{"formula": "Al", "observed": "volume = 16.60 Å³/atom (diffraction)", "xc": "DFT-r2SCAN", "average volume per atom [Å³ per atom]": 15.9}
{"formula": "SbVSe₄", "sg": "P6̄m2", "case": "(112̄0) biaxial strain, ε = +3%", "xc": "PBE+D3(BJ)", "average volume per atom [Å³ per atom]": 23.3}